- PtHg (P4/mmm): r2SCAN cell volume per atom 17.6 Å³ per atom [experiment: volume 16.88 Å³/atom (diffraction)]
- Li2AgYBr6 (C2): r2SCAN+rVV10 electron DOS mass m$_{de}$ 5.3 mₑ, CB effective density of states at 300 K 3e+20 per cm³, energy separation to the next conduction band 0.02 eV, effective hole mass 3.8 mₑ, hole density-of-states effective mass 4.7 mₑ, effective DOS N$_{v}$ (T = 300 K) 2.5e+20 per cm³